Simulation summary

compound & symmetry & case & theory & remark & calculated band gap [eV] & lab value \\
\hline
CsAg$_{2}$RhF$_{6}$ & R$\bar{3}$ & +1.6% uniaxial strain along [11-20], other dimensions held & HSE12s+SOC & - & 4.5 & - \\
In3Ga2As4P & R3m & - & hybrid DFT (HSE06) & - & 0.5 & - \\
La$_{4}$Pd$_{3}$O$_{8}$ & I4/mmm & +0.8% biaxial strain in the (001) plane & DFT (r2SCAN) & - & 0.0 & - \\
HfNbSe$_{2}$Te$_{2}$ & P$\bar{3}$m1 & - & SCAN+rVV10 & - & 0.0 & - \\
Ta$_{2}$Se$_{3}$ & P2$_{1}$/m & -3% biaxial strain in the (010) plane, other dimensions held & DFT (r2SCAN) & - & 0.0 & - \\
PtCu & P4mm & - & hybrid DFT (HSE06) & - & 0.0 & - \\
KTlS & P3m1 & - & r²SCAN0 & - & 3.2 & - \\
LuAl$_{3}$O$_{6}$ & R3 & - & hybrid DFT (HSE06) & - & 7.0 & - \\
Zr3RhZn3Ge2 & P-62m & - & DFT (PBEsol) & - & 0.0 & - \\
SnSe$_{3}$ & P4/mmm & - & DFT-LDA & - & 0.0 & - \\
AuInI$_{4}$ & I$\bar{4}$ & - & hybrid DFT (HSE06) & - & 2.6 & - \\
SrZn$_{2}$Cl$_{6}$ & C2/m & - & DFT (PBEsol) & - & 4.4 & - \\
Hg$_{2}$ZnSe$_{3}$ & P3m1 & at 8 GPa & DFT-LDA & - & 0.0 & - \\
MgCdZn3S5 & R3m & -2% biaxial strain in the (0001) plane & hybrid DFT (HSE06) & - & 2.9 & - \\
SrLa$_{2}$Se$_{4}$ & Fd$\bar{3}$m & - & PBEsol+D3 & - & 2.2 & - \\
Hf$_{2}$Pd$_{3}$Ag & P4mm & - & HSEsol & - & 0.0 & - \\
Cu$_{2}$PdZn$_{4}$ & I4/mmm & on the lattice of Ir2PdZn4 & DFT (r2SCAN) & - & 0.0 & - \\
wurtzite InSb & P63mc & -3% biaxial strain in the (0001) plane & hybrid DFT (HSE06) & - & 0.4 & unstrained InSb (zincblende, F-43m): band gap = 0.18 eV (298 K) \\
AuBiO4 & I-4 & - & hybrid DFT (HSE06) & - & 1.8 & - \\
zinc blende SiGe & - & at 6 GPa & hybrid DFT (HSE06) & - & 1.0 & Si0.5Ge0.5 (alloy, amorphous): optical gap = 1.45 eV (film, hydrogenated a-Si,Ge:H, about 50 at.% Ge, glow discharge, Tauc plot) \\
In$_{2}$Ti$_{2}$O$_{7}$ & C2/m & -1% biaxial strain in the (001) plane & CAM-B3LYP+SOC & - & 8.0 & - \\
HgZn$_{4}$Te$_{5}$ & R3m & +3% uniaxial strain along [1-100], other dimensions held & hybrid DFT (HSE06) & - & 1.1 & - \\
titanite-type CaSi2O5 & C2/c & - & r²SCAN+rVV10 & - & 5.9 & - \\
RbCdPBr$_{3}$Cl$_{3}$ & P1 & - & hybrid DFT (HSE06) & - & 3.7 & - \\
Ti$_{3}$Bi$_{2}$ & R$\bar{3}$m & - & hybrid DFT (HSE06) & - & 0.0 & - \\
In$_{2}$Al$_{3}$N$_{5}$ & R3m & at 10 GPa & evGW@r²SCAN & - & 2.6 & - \\
Pb$_{3}$MgGeTe$_{5}$ & R3m & on the lattice of Pb3MgSnTe5 & rev-vdW-DF2 & - & 0.8 & - \\
SiC & Imm2 & at 4 GPa & hybrid DFT (HSE06) & - & 1.1 & SiC (4H, P63mc) at ambient pressure: band gap = 3.26 eV (below 5 K) \\
HgSn$_{4}$S$_{5}$ & R$\bar{3}$m & on the lattice of PbSn4S5 & hybrid DFT (HSE06) & doubtful & 0.3 & - \\
LiCu$_{3}$TiSe$_{4}$ & P$\bar{4}$3m & - & rev-vdW-DF2 & - & 1.2 & band gap = 1.86 eV (powder, diffuse reflectance) \\
α-stannous sulfide & Pnma & -1.2% biaxial strain in the (010) plane & mBEEF & - & 1.2 & unstrained SnS (orthorhombic, Pnma): band gap = 1.09 eV (300 K, direct) \\
NaMg$_{2}$AlS$_{4}$ & I$\bar{4}$2m & -2.4% biaxial strain in the (100) plane & LMBJ & - & 5.1 & - \\